With PET-OMat-S+D3(BJ) (machine-learned potential), we obtain for ordered Ga0.8Al0.2N [Cm] a cell volume per atom of 11.3 Å³ per atom.
Calculations on H2O [P42nm] (+3.6% uniaxial strain along [001]) with rev-vdW-DF2 yield a cell volume per atom of 6.2 Å³ per atom. Measurements on unstrained H2O (R-3) find a volume of 8.32 Å³/atom (diffraction).
Calculations on MgGeTi2O6 [R3] (under biaxial strain of +3% in the (11-20) plane) with SevenNet-0+D3(BJ) (machine-learned potential) yield a cell volume per atom of 11.5 Å³ per atom.
With PBE+U, we obtain for orthorhombic perovskite CsEuBr3 a cell volume per atom of 42.1 Å³ per atom. In experiments on CsEuBr3 (Pnma), the volume is 40.32 Å³/atom (299 K, diffraction).
With LAK, we obtain for Ag2CaNI [P4/mmm] a cell volume per atom of 21.8 Å³ per atom.
Calculations on ordered Ta0.5Nb0.5 [R-3m] with PET-OMAD-S (machine-learned potential) yield a cell volume per atom of 18.2 Å³ per atom.
Calculations on AlAs with rSCAN yield a cell volume per atom of 22.9 Å³ per atom. Experiment gives AlAs (F-43m) a volume of 22.67 Å³/atom (diffraction).
With MACE-MPA-0 (machine-learned potential), we obtain for LuAuSn [P63mc] (under 6 GPa) a cell volume per atom of 21.4 Å³ per atom. In experiments on LuAuSn (F-43m) at ambient pressure, the volume is 23.58 Å³/atom (diffraction).
Calculations on antiperovskite Sc3InN [Pm-3m] with PET-MAD-S 1.6 (machine-learned potential) yield a cell volume per atom of 17.7 Å³ per atom. When it is measured, the volume is 17.60 Å³/atom (diffraction).
Calculations on MgLiSn [F-43m] with PW91 yield a cell volume per atom of 22.2 Å³ per atom.
With PET-OMat-S (machine-learned potential), we obtain for TaZr2P3 [I4/mmm] a cell volume per atom of 17.7 Å³ per atom.
Calculations on AlBNP [P-6m2] (under biaxial strain of -0.75% in the (0001) plane) with PBE+D3 yield a cell volume per atom of 14.6 Å³ per atom.